Calculated properties

## Y2MgGeO6 (Pmc21)
HSE results
calculated smallest valence-to-conduction band separation at the same k-point: 4.52 eV

## Li2Y4W7O22 (P3)
r²SCAN results
magnetic moment: 0.00 μB per atom

## orthorhombic perovskite yttrium orthoscandate, H interstitial (H_i)
r²SCAN results
binding energy of a single interstitial H atom: -2.96 eV
partial atomic volume of a single added H atom: 2.8 Å3
Δμ_tot of the cell upon incorporation of a single H atom: 1 Bohr magnetons

## K2(HCO3)F·H2O (P21/m)
r2SCAN+rVV10 results
volume: 12.3 A^3/atom
experiment: volume = 12.69 Å³/atom (173 K, diffraction)

## La2Be31Si2 (P-6)
r²SCAN results
remark: the magnetic order is undecided
maximum on-site magnetic moment: 0.14 Bohr magnetons
μ_0M_s: 0.04 T
modulus of the electron spin polarization P(EF): 3 %

## Sc2Nb2AlC2Br (P63/mmc), face: (0 0 1)
r²SCAN results
Wulff-averaged surface energy: 0.45 J/m2
relative area of the most exposed facet family in the Wulff construction: 81 %
flatness of the crystal's equilibrium form: 7.61
degree of elongation of the equilibrium particle shape: 1
sphericity (Wulff construction): 0.51
energy of formation for a particle 5 nanometres in size: -0.738 eV atom⁻¹

## MnRu2Ga3 (P4/nmm)
r²SCAN results
calculated bandgap energy: 0.00 eV

## DyAl2Si2 (P-3m1)
r2SCAN+rVV10 results
B0: 87 GPa